r2SCAN meta-GGA gives monoclinic BiZr31O64 (No. 8) an atomic volume of 11 Å^3/atom. r2SCAN meta-GGA gives the (101) surface of orthorhombic Fe5AlB4 (No. 47) a surface formation energy of 2.4 J m⁻². GGA-PBEsol predicts that hexagonal Sc3GeS2 (No. 182) has a shear modulus of 60 GPa and a Young's modulus of 149 GPa. r2SCAN meta-GGA predicts that the (201) surface of tetragonal Y2Zn4HfO4S5 (No. 115) (remark: may be polar) has a surface formation energy of 1.0 J m⁻². r2SCAN+U predicts that rhombohedral BaNi4O8 (No. 166) has an atomic volume of 14 Å^3/atom. r2SCAN meta-GGA predicts that the (101) surface of triclinic Y6Hf12Ga4N9 (No. 2) has a surface formation energy of 2.0 J m⁻². In the lab, MnAs (Pnma) shows a volume of 16.73 Å³/atom (diffraction). r2SCAN+rVV10 predicts that alpha-manganese arsenide has an atomic volume of 17 Å^3/atom. r2SCAN+U gives tetragonal LiMgNiScO4 (No. 123) a D_calc of 4.38 g/cm3 and an E_compound − E_competing phases of 63 meV atom⁻¹. G0W0@r2SCAN (with r2SCAN's spin-orbit coupling added) gives triclinic Mg9PdSi10P20 (No. 1) a calculated spin-orbit-corrected G0W0 minimum direct gap of 1.99 eV and a calculated Eg,dir − Eg (G0W0+SOC) of 0.15 eV. r2SCAN meta-GGA predicts that tetragonal CsGdRu4Si4 (No. 123) has a ΔEf of -0.6 eV atom⁻¹. r2SCAN meta-GGA gives trigonal Li3Hf6N8 (No. 164) a ΔEf of -1.7 eV atom⁻¹. r2SCAN meta-GGA predicts that CrZr30TiO15N33 (P1) has a D_calc of 5.68 g/cm3. r2SCAN meta-GGA gives Ta3Au2C2H2 (R-3m) a D_calc of 15.46 g/cm3, a crystal binding energy relative to isolated atoms of 5.90 eV atom⁻¹ and a Fermi-level density of states of 0.229 per eV per atom. r2SCAN meta-GGA gives orthorhombic Cu24Al7Sb (No. 38) an atomic volume of 12 Å^3/atom. r2SCAN meta-GGA predicts that tetragonal GdIr2Si2 (No. 139) has an atomic volume of 17 Å^3/atom. r2SCAN meta-GGA gives cubic NaSr7Ge8O24 (No. 221) a D_calc of 6.08 g/cm3, an E_compound − E_competing phases of 111 meV atom⁻¹, a crystal binding energy relative to isolated atoms of 5.13 eV atom⁻¹ and a Fermi-level density of states of 0.28 per eV per atom. r2SCAN+rVV10 predicts that rhombohedral Cs4Zr5O12 (No. 166) has an atomic volume of 17 Å^3/atom. r2SCAN meta-GGA predicts that monoclinic Ni2BeSi (No. 4) has a shear modulus of 110 GPa and a Young's modulus of 280 GPa. DFT-LDA predicts that monoclinic Ru3Ge (No. 12) has a shear modulus of 141 GPa and a Young's modulus of 365 GPa. r2SCAN+rVV10 predicts that SnSbSe2I (P321) has a magnetic moment of 0.0 μ_B/atom. HSE06 hybrid DFT predicts that trigonal SrGe3SiO9 (No. 150) has a magnetic moment of 0.0 μ_B/atom. r2SCAN meta-GGA gives tetragonal TaNiPd (No. 129) a ΔEf of -0.4 eV atom⁻¹. r2SCANh predicts that Bi2Ge3O9 (P63/m) has a ΔEf of -1.6 eV atom⁻¹. r2SCAN meta-GGA gives Sc5AsS6 (P-1) a shear modulus of 45 GPa and a Young's modulus of 110 GPa.